First-principles data

formula, symmetry, system, functional, remark, result, observed
tetragonal U2Rh2Sn, P4/mbm, -, DFT-r2SCAN, -, theoretical E_gap 0.0 eV, "band gap 0 eV (metallic, no gap)"
tetragonal Ge7Si, P-4m2, -, PET-OMAD-S (machine-learned potential), without LO-TO splitting, maximum zone-center phonon frequency (no LO-TO splitting) 381 cm-1, -
AlBNP, C2/m, -, r2SCAN+rVV10, -, volume per atom 13 Å³ per atom, -
tetragonal Fe3Al, I4/mmm, "(001) biaxial strain, ε = -1%", EAM (force field), -, volume per atom 12 Å³ per atom, -
RhCoAl2, Fm-3m, -, DFT-PBEsol, -, mean density of states in a window of roughly ±0.4 eV centred on EF 0.411 states/eV per atom, -
triclinic RbKAg2Cl6, P-1, -, DFT-PBEsol, -, R(589 nm) 8.369 %; refractive index at 589 nm 1.475; imaginary refractive index (589 nm) 0.560; refractive index at 193 nm 2.057; imaginary refractive index (193 nm) 0.426, -
MgGeO3, R3, R3 order with 62% unlike pairs, DFT-HSE06, -, E_f -2.1 eV per atom, MgGeO3 (phase not stated): formation enthalpy -1208.3 kJ/mol (298 K)
tetragonal MgF2, -, "(110) biaxial strain, ε = +2%", DFT-r2SCAN, -, strain energy Es 6.749 meV/atom; mean in-plane stress (negative in compression) 4.784 GPa, -
rhombohedral ZnSiO3, R32, "ε_biax = -1.5% in the (0001) plane, all other strains zero", DFT-r2SCAN, -, CBM effective mass 0.35 m₀, -
RuPd3Pt2Si3, Amm2, -, LAK, doubtful: it includes the strain energy of another functional's geometry, E_f -0.6 eV per atom, -
GeSb2Te4, -, "sheet, +2% uniaxial strain along a shortest lattice vector, other dimensions held", MACE-MPA-0 (machine-learned potential), -, strain energy Es 1.792 meV/atom; uniaxial membrane stress (negative in compression) 1.229 N/m, -
hexagonal Sr5Ga5Pb, P-6m2, -, MS-PBEl, -, mean density of states in a window of roughly ±0.4 eV centred on EF 0.362 states/eV per atom, -
C10H14O4Pt, P-1, -0.8% biaxial strain in the (001) plane, rVV10, -, volume per atom 9 Å³ per atom, "unstrained C10H14O4Pt (P-1): volume 9.54 Å³/atom (200 K, diffraction)"
hexagonal CsKPdSi2, P-6m2, -, DFT-r2SCAN, -, CBM effective mass 0.34 m₀, -
tetragonal La3Mg4Y, P4/mmm, -, DFT (LDA), -, theoretical E_gap 0.0 eV, -
tetragonal IrNiSi, P4/nmm, at p = 6 GPa, DFT-PBEsol, -, volume per atom 12 Å³ per atom, -
rhombohedral LiYTi2O6, R3, +0.5% [11-20] uniaxial strain, PBEsol0, -, theoretical E_gap 5.5 eV, -
cubic MoN, Pm-3m, -, DFT-r2SCAN, -, mean density of states in a window of roughly ±0.2 eV centred on EF 0.361 states/eV per atom; Voigt–Reuss–Hill shear modulus 204.9 GPa; Young's modulus (Voigt–Reuss–Hill average) 510.1 GPa; energy relative to the P63/mmc phase 51.53 meV/atom; Voigt-Reuss-Hill Poisson ratio ν_VRH 0.245; longitudinal wave speed cL in a polycrystal 8.730 km/s, MoN (P63mc): shear modulus 190 GPa (ultrasonic sound velocities)
LaRh2O6, P-31m, -, WC, -, mean density of states in a window of roughly ±0.2 eV centred on EF 0.508 states/eV per atom; electron spin polarization in an energy window around EF -6.61 %; largest local magnetic moment (spin contribution) 0.731 Bohr magnetons, -
triclinic HfTa2AlC4, P-1, -, PET-MAD-S 1.6 (machine-learned potential), -, volume per atom 11 Å³ per atom, -
Sc9Al3SO2, P-3m1, on the lattice of Y9Al3SO2, DFT-HSE06, -, mean density of states in a window of roughly ±0.4 eV centred on EF 0.714 states/eV per atom, -
monoclinic Li3VO4, P2/c, in the unit cell of Li3NbO4, DFT-PBEsol, -, CBM effective mass 3.35 m₀, -
C18H10Cl2O2S2, P-1, at 1 GPa, vdW-DF-cx, doubtful, hole conductivity effective mass (directional harmonic mean) 5.672 m₀, -
trigonal Ag2PdSn, P3m1, -, PET-OMat-S (machine-learned potential), -, volume per atom 19 Å³ per atom, -